crystal; symmetry; method; formation energy [eV per atom]; observed
monoclinic Sb3O13P3; P2_1/m; r²SCAN; -1.87; -
triclinic KHS4; P-1; r²SCAN+rVV10; -0.38; -
rhombohedral Ir2EuBa7O12; R32; r²SCAN; -2.46; -
tetragonal VO5P; P4/nmm; r²SCAN+rVV10; -2.46; VO5P (phase not stated): formation enthalpy = -1658.5 kJ/mol (298 K)
tetragonal Ir5MoNb4; P4/mmm; r²SCAN; -0.53; -
LiTl2Pu3O12; C2/m; r²SCAN+U; -2.04; -
Pd2CuGa8; C2/m; r²SCAN; -0.22; -
Li2Ca3Cl8; Cmce; r²SCAN+rVV10; -2.56; -
cubic InLi4F7; F-43m; r²SCAN; -3.04; -
cubic Ir2Sr2O7; Fd-3m; r²SCAN; -1.71; -
tetragonal TcNb2Ta2; I4/mmm; r²SCAN; -0.25; -
α-MnTe; P63/mmc; r²SCAN+rVV10; -0.56; formation enthalpy = -108.7 kJ/mol (powder, 298 K, EMF with liquid electrolyte)
cubic PaCaF6; Fm-3m; r²SCAN; -4.13; -
orthorhombic Nb4FeTe4; Pbam; r²SCAN+rVV10; -0.46; -
trigonal Bi2La3Se; P-3m1; r²SCAN+rVV10; -1.61; -
monoclinic Rb11O5I; C2/m; r²SCAN+rVV10; -1.12; -
MgRuB; Fddd; r²SCAN; -0.28; -
tetragonal YBaK2F8; I-4m2; r²SCAN; -3.50; -
monoclinic C4H14Cl4HgN2; P2_1/c; r²SCAN+rVV10; -0.47; -
tetragonal SbTe3; P4/mmm; r²SCAN+rVV10; 0.04; -
monoclinic TiCrAgS4; P2; r²SCAN; -1.05; -
tetragonal Zn2Na2O3; P4_32_12; r²SCAN; -1.58; -
monoclinic Ga3CuTi3; C2/m; r²SCAN; -0.40; -
tetragonal Pt3BaP; P4/nmm; r²SCAN; -0.86; -